DFT results

Compound; Symmetry; System; Method; Remark; Result; experiment
Co2Si; Fm-3m; biaxial ε_∥ = -2%, (001) plane; DFT (PBEsol); -; volume 11.6 Å³ per atom; unstrained Co2Si (Pnma): volume = 10.89 Å³/atom (diffraction)
Zr3CN2; Immm; -; DFT (PBEsol); -; formation energy -1.64 eV per atom; -
ordered Cd0.75Zn0.25Se; Amm2; shear strain of +3.6% between the [010] and [100] directions; DFT (PBEsol); without LO-TO splitting; highest zone-center phonon 195 cm⁻¹; -
ordered Mg0.25Cd0.25Zn0.5Te; R3m; -; MACE-MPA-0 (machine-learned potential); without LO-TO splitting; highest zone-center phonon 255 cm⁻¹; -
La2Ir2Ni; Immm; biaxial ε_∥ = +3%, (001) plane; PET-OMat-S (machine-learned potential); -; "energy relative to the unstrained cell 21.98 meV/atom; mean in-plane stress, positive in tension 5.334 GPa"; -
MgBi2HfO6; R3; -; TPSSh; -; volume 13.4 Å³ per atom; -
HgTl2Cl2; I4/mmm; -; r2SCAN meta-GGA; -; "mean electronic relative permittivity 4.089; long-wavelength refractive index (mean over directions) 2.022"; -
Cs2MoF5; P4/mmm; -; HSE06 hybrid DFT; "not the ground state; without LO-TO splitting"; highest zone-center phonon 507 cm⁻¹; -
ε-Ti2N; P42/mnm; -; r2SCAN-L; -; volume 12.3 Å³ per atom; volume = 12.37 Å³/atom (diffraction)
PbSn4Te5; R-3m; -; BEEF-vdW; -; theoretical smallest direct gap 0.374 eV; -
V3Mo3Au2; R32; -; DFT (PBEsol); doubtful; density of states within about 0.2 eV of the Fermi level 1.221 states/eV per atom; -
ZrMo2O8; C2/m; -; HSE06+D3(BJ); without LO-TO splitting; highest zone-center phonon 1044 cm⁻¹; -
AuCd-type NbPt; -; uniaxial strain ∥ [001]: -1.6%; SG4; -; lowest optical phonon at the zone centre (negative if imaginary) 86.66 cm⁻¹; -
Cu2CdSiS2Te2; C2; -1% uniaxial strain along [001]; HSE06 hybrid DFT; -; lowest optical phonon at the zone centre (negative if imaginary) 53.13 cm⁻¹; -
Sr2Y2AgAuSe2Te4; Amm2; -; WC; doubtful: it includes the strain energy of another functional's geometry; energy of mixing from SrYAuSeTe2 and SrYAgSeTe2 in the Cmcm structure -0.362 meV/atom; -
Ti2WC2Si; P-6m2; -; r2SCAN+D3(BJ)-ATM; -; density of states within about 0.4 eV of the Fermi level 0.370 states/eV per atom; -